First-principles data

compound, symmetry, case, functional, result, expt.
cubic PbCsBr3, Pm-3m, -, DFT (r2SCAN), mean electron effective mass 0.23 electron masses, -
fluorite-type CuAl2, -, -, DFT-PBEsol, formation energy -0.18 eV per atom, CuAl2 (I4/mcm): formation enthalpy = -9.75 kcal/mol (298 K)
rutile GeO2, P4_2/mnm, +2.25% biaxial strain in the (001) plane, PET-OMat-S (machine-learned potential), volume 10.1 Å³ per atom, unstrained GeO2 (P42/mnm): volume = 9.21 Å³/atom (diffraction)
Ga2Se2Te, -, two-dimensional crystal, DFT (LDA), density of states within about 0.2 eV of the Fermi level 0.301 states/eV per atom, -
AlTaO4, Cmc21, -, DFT (r2SCAN), computed band gap 3.84 eV, -
cinnabar HgTe, -, at 2 GPa, DFT-PBEsol, volume 28.3 Å³ per atom, HgTe (F-43m) at ambient pressure: volume = 33.50 Å³/atom (diffraction)
ordered SnSe0.5Te1.5, P3m1, -, rVV10, density of states within about 0.2 eV of the Fermi level 0.626 states/eV per atom, -
W3MoSe2Te6, Pm, -0.5% biaxial strain in the (001) plane, optB88-vdW, density of states within about 0.4 eV of the Fermi level 0.281 states/eV per atom, -